DFT results

Co2Ni4N in Cmmm
functional: DFT-r2SCAN
G-modulus: 77 GPa
Young's modulus: 205 GPa

Nb3N4 in C2/m
functional: DFT-r2SCAN
average volume per atom: 11.5 A^3/atom

Sc2S5 in Cc
functional: r2SCAN+rVV10
heat of formation: -1.38 eV atom⁻¹

Ga8C in P21
functional: DFT-r2SCAN
heat of formation: 0.04 eV atom⁻¹

Y3GeTaCl5 in P21/m
functional: r2SCAN+rVV10
volumetric mass density: 4.87 g/cm3
decomposition energy (negative if stable): 352 meV/atom
cohesive energy per atom: 4.91 eV atom⁻¹
Fermi-level density of states: 0.22 per eV per atom

V2FeB2 in P4/mbm
functional: DFT-r2SCAN
largest site-resolved magnetic moment: 2.12 μB
magnetization: 0.00 T
spin polarization ratio at the Fermi energy (absolute value): 0.00 %
lowest energy among non-FM spin configurations, referenced to FM: -44 meV per magnetic atom

PtGaTaTe5 in Cm
functional: r2SCAN+rVV10
average volume per atom: 27.7 A^3/atom

Ag6Au2Te3S in C2
functional: r2SCAN+rVV10
heat of formation: -0.08 eV atom⁻¹

ScW in P4/mmm
functional: DFT-r2SCAN
average volume per atom: 18.9 A^3/atom

alpha-quartz SiO2 in P3221
functional: r2SCAN0
average volume per atom: 12.5 A^3/atom
experiment: volume 12.58 Å³/atom (diffraction)

MnTiN2 in Pna21
functional: DFT-r2SCAN
volumetric mass density: 4.45 g/cm3
decomposition energy (negative if stable): 52 meV/atom
cohesive energy per atom: 5.59 eV atom⁻¹

Ba2ScSbO6 in Fm-3m
functional: DFT-r2SCAN
G-modulus: 101 GPa
Young's modulus: 248 GPa

YTaF8 in Pc
functional: r2SCAN+rVV10
average volume per atom: 12.4 A^3/atom

CuSi3 in Pmma
functional: PET-MAD, harmonic, on a structure that the potential relaxed and DFT didn't
wavenumber of the lowest-lying q = 0 optical phonon computed with an ML potential (negative for an unstable mode): 15 cm^-1
highest Γ-point phonon frequency without LO-TO splitting (machine-learning potential): 513 cm^-1
MLIP-predicted frequency of the softest cell-doubling mode (negative for an unstable mode): -51 cm^-1
MLIP minimum phonon frequency ω_min (negative if imaginary, otherwise 0): -51 cm^-1
maximum phonon frequency (machine-learning potential): 513 cm^-1

ScSnSbS5 in Pnma
functional: r2SCAN+rVV10
average volume per atom: 24.3 A^3/atom

MgSiCO5 in Pmmn
functional: r2SCAN+rVV10
heat of formation: -2.36 eV atom⁻¹

Sc2TiAl in Fm-3m
functional: DFT-r2SCAN
heat of formation: -0.23 eV atom⁻¹

Ge2MoO7 in P21/c
functional: r2SCAN+rVV10
average volume per atom: 10.3 A^3/atom

LiCoMn2S4 in I-42m, (001) surface
functional: DFT-r2SCAN
E_vac − E_F: 5.91 eV

Sc6Ga2N in Fm-3m
functional: DFT-r2SCAN
volumetric mass density: 4.16 g/cm3
decomposition energy (negative if stable): 67 meV/atom
cohesive energy per atom: 4.68 eV atom⁻¹
Fermi-level density of states: 0.88 per eV per atom

phosphorus pentoxide (P2O5) in Fdd2, (010) facet
functional: r2SCAN+rVV10
IP: 10.11 eV

MnCu2 in Pbcm
functional: DFT-r2SCAN
G-modulus: 54 GPa
Young's modulus: 141 GPa

Y2Mn4C5 in C2/m, (20-3) facet
functional: DFT-r2SCAN
surface formation energy: 1.58 J/m²

ScMn4Ga8 in I4/mmm
functional: DFT-r2SCAN
heat of formation: -0.25 eV atom⁻¹

SrCu2O3 in I41/amd
functional: r2SCAN+U
largest site-resolved magnetic moment: 0.62 μB
magnetization: 0.00 T
lowest energy among non-FM spin configurations, referenced to FM: -26.4 meV per magnetic atom

SrCdAlF7 in Pnma
functional: r2SCAN+rVV10
average volume per atom: 13.2 A^3/atom

Ba3NiO5 in I4/mcm
functional: DFT-r2SCAN
heat of formation: -2.24 eV atom⁻¹

KYGe in Pnma
functional: DFT-r2SCAN
average volume per atom: 30.3 A^3/atom

Au2TiSi in Cmcm
functional: DFT-r2SCAN
net magnetic moment μ: 0.00 μB/atom

AlCrO3(PO4) in P21/c, no spin
functional: r2SCAN+rVV10
heat of formation: -2.35 eV atom⁻¹

Cs4WS5 in P21
functional: evGW0 from r2SCAN
smallest direct gap from eigenvalue self-consistent GW0: 2.56 eV

CuAu-type NiPt, (001) facet
functional: DFT-r2SCAN
surface formation energy: 2.37 J/m²